Calculated properties

face-centered cubic Pd | LAK | mean atomic volume 16.4 Å^3/atom [experiment: volume = 14.75 Å³/atom (diffraction)]
WCrGe2Si2 in No. 38, -1% biaxial strain in the (100) plane | DFT-PBE | mean atomic volume 13.6 Å^3/atom